First-principles data

TiAl2Si in I4/mmm, on the lattice of ZrAl2Si by HISS+SOC → DOS within ~0.2 eV of E_F 0.348 states/eV per atom, average v_F 4.652 10⁵ m/s
Ta2GeSi3 in P4/nmm by PET-OMAD-S (machine-learned potential) → C44 141.2 GPa, polycrystalline Poisson's ratio ν (Hill average) 0.242, aggregate compressional wave velocity V_P 5.633 km/s, transverse elastic wave velocity in the polycrystal 3.288 km/s, elastic-constant Debye temperature T_D 442.4 K
Cu2ZnSiSTe3 in Cm by DFT (PBEsol) (remark: doubtful: the gap is so narrow that the bands may be inverted) → reciprocal of the direction-averaged inverse hole effective mass 0.193 m0
HgBe4STe4 in R3m by HSE06 hybrid DFT → formation energy -0.4 eV/atom
Hf2ZrTi3N6 in C2/m, +0.8% uniaxial strain along [100] by HSE03+SOC → DOS within ~0.4 eV of E_F 0.334 states/eV per atom, strain energy 0.827 meV atom⁻¹, applied uniaxial stress (σ > 0 for tension) 3.045 GPa
Mg2Y2Ag3Au in I4mm by DFT (PBEsol) → formation energy -0.4 eV/atom
SrIrZn2 in R3m by vdW-DF (remark: doubtful: it includes the strain energy of another functional's geometry) → formation energy -0.4 eV/atom
LiOsF6 in P312 by DFT (PBEsol) → net magnetic moment μ 0.4 Bohr magnetons per atom
Co7Al2 in P-3m1 by HSE06 hybrid DFT → calculated E_g 0.0 eV
FrKCl2 in R-3m by vdW-DF2 (remark: doubtful) → reciprocal of the direction-averaged inverse hole effective mass 1.559 m0
FeAl in Cmcm by HSE06 hybrid DFT (remark: without LO-TO splitting) → highest Γ-point phonon frequency 378 cm⁻¹
AgMg2GaO4 in I-42m by r2SCAN meta-GGA → formation energy -2.1 eV/atom
Zn2SnTe2Se2 in P2 by r2SCAN+D3(BJ)-ATM → formation energy -0.5 eV/atom
MnGaP2O8 in C2 by DFT (PBEsol) (remark: doubtful) → reciprocal of the direction-averaged inverse hole effective mass 4.087 m0
Ti2RuNiAl2 in P-6m2 by RPA@r2SCAN → formation energy -0.5 eV/atom
CaMg3O2S2 in C2 by SevenNet-l3i5+D3(BJ) (machine-learned potential) → softest optical mode frequency at q = 0 (negative if unstable) 128.4 cm⁻¹
HgNi in Pm-3m by PET-OMat-S (machine-learned potential) → V/N 16 Å³/atom [measured: HgNi (P4/mmm): volume = 13.98 Å³/atom (diffraction)]
Ba5TeSe4 in Immm by DFT (PBEsol) → transverse elastic wave velocity in the polycrystal 2.046 km/s, elastic-constant Debye temperature T_D 204.3 K
BeZnS2 in R3m by HSE06 hybrid DFT → calculated smallest valence-to-conduction band gap at the same k-point 4.503 eV
Cd3ZnS3Te in Pm, +1% biaxial strain in the (010) plane, other dimensions held by Stillinger-Weber (force field) (remark: without LO-TO splitting) → highest Γ-point phonon frequency 419 cm⁻¹
RuGe in Pm-3m by DFT (PBEsol) → V/N 14 Å³/atom
Ta2AsP in Imm2 by DFT (PBEsol) → bulk modulus B 204 GPa
YAl3Hf2N4 in Cm by r2SCAN+D3(BJ) → formation energy -1.1 eV/atom
Mo3Co in Pm-3n by HSE06 hybrid DFT (remark: doubtful) → formation energy 0.2 eV/atom